Computed values

1. Ga2Al3P4As (Imm2, #44), under 4 GPa pressure: PET-OMAD-S (machine-learned potential) (remark: without LO-TO splitting) highest-frequency Γ mode without LO–TO splitting 476 1/cm
2. Cu3Ni3Sn2 (Fmmm, #69): r2SCAN N(E) within ~0.4 eV of E_F 0.498 states/eV per atom, highest Gamma-point phonon wavenumber of the calculated cell 248.0 1/cm
3. Zr2NbC2 (C2/c, #15): r2SCAN calculated density 6.671 g/cm3, average nearest-neighbor distance 2.215 Å, lattice parameter a 5.611 Å, lattice constant b 9.966 Å, cell length c 5.604 Å, interaxial angle β in the conventional cell 108.0 °
4. Li2MgCdP2 (P-4m2, #115): MACE-MPA-0 (machine-learned potential) formation enthalpy -0.6 eV/atom
5. BaGe2O3 (Imma, #74): r2SCAN formation enthalpy -2.0 eV/atom
6. BaPbS2 (Pm): HSE06 calculated E_g (direct) 1.811 eV
7. Co3NiRu4 (Im-3m, #229): PBEsol lowest q = 0 optical phonon frequency ν_opt (minus sign if imaginary) -187.9 1/cm
8. Cs2CaI3Cl (Immm, #71): r2SCAN highest Gamma-point phonon wavenumber of the calculated cell 257.6 1/cm, alloy formation enthalpy from the I4/mmm parent compounds Cs2CaI4 and Cs2CaCl4 -16.76 meV per atom
9. Au3LiZn2 (P4/mmm): AM05 mean atomic volume 15 Å3/atom
10. HfSiO4 (hafnium silicate) (P21/m, #11): PBEsol bulk modulus B_0 151 GPa
11. Sr2AgAs (R-3m, #166), cell parameters taken from Sr2AgP: B1WC calculated E_g (direct) 1.040 eV
12. Ni3AuSn2 (P6/mmm): r2SCAN e-ph resistivity at room temperature (I ∥ ab) 15.10 μΩ-cm, c-axis ρ_e-ph at room temperature 5.571 μΩ-cm, EPC constant λ 0.168, electron mean free path λ (300 K) 16.98 nm
13. Nb3CrC4 (Pm-3m, #221), biaxial ε_∥ = -2%, (001) plane: r2SCAN (remark: without LO-TO splitting) highest-frequency Γ mode without LO–TO splitting 665 1/cm
14. MgInGa4S8 (F-43m, #216): HSE06 formation enthalpy -0.7 eV/atom
15. C2HgN2Se2 (P21/c, #14): evGW@r²SCAN calculated band gap 4.9 eV
16. ZrMoGe4 (Cmmm, #65), cell parameters taken from WMoGe4: OFR2 N(E) within ~0.2 eV of E_F 0.356 states/eV per atom
17. LaVO4 (lanthanum vanadate) (P4/nbm, #125), under 1.5 GPa pressure: r2SCAN mean atomic volume 13 Å3/atom; vs experiment: LaVO4 (P21/c) at ambient pressure: volume = 13.91 Å³/atom (diffraction)
18. La3CuNi (Cmcm, #63): HSE06 N(E) within ~0.4 eV of E_F 0.860 states/eV per atom, highest Gamma-point phonon wavenumber of the calculated cell 119.9 1/cm
19. MgCd4ZnSe6 (P3m1, #156): LDA calculated E_g (direct) 0.577 eV
20. PtS2Cl2 (C2/m, #12), uniaxial [010] strain of +1.6%: rVV10 (remark: without LO-TO splitting) highest-frequency Γ mode without LO–TO splitting 416 1/cm
21. BaSrBi2S5 (Cm): PBEsol bulk modulus B_0 53 GPa
22. TiAu2 (I4/mmm, #139), biaxial ε_∥ = +1.2%, (100) plane: HSE06 mean atomic volume 17 Å3/atom; vs experiment: unstrained TiAu2 (I4/mmm): volume = 16.74 Å³/atom (diffraction)
23. BaGe2Si2 (P-3m1): PET-OMat-S (machine-learned potential) Voigt–Reuss–Hill shear modulus 20.28 GPa, E_Hill 52.77 GPa, C11 64.74 GPa, C12 41.54 GPa, C13 31.84 GPa, C33 59.98 GPa
24. Rb2SrOsO6 (Fm-3m, #225): r2SCAN formation enthalpy -1.8 eV/atom